{"formula": "SrMg2", "sg": "I4/mmm", "lab value": "SrMg2 (P63/mmc): volume = 31.40 Å³/atom (diffraction)", "xc": "PBE", "average volume per atom [Å³/atom]": 32}
{"formula": "HfZr", "sg": "P-6m2", "xc": "r2SCAN", "average volume per atom [Å³/atom]": 23}
{"formula": "rutile tin(IV) oxide", "lab value": "volume = 11.97 Å³/atom (diffraction)", "xc": "PBE", "average volume per atom [Å³/atom]": 13}
{"formula": "VWSe4", "sg": "Cmmm", "xc": "MACE-MPA-0 (machine-learned potential)", "average volume per atom [Å³/atom]": 22}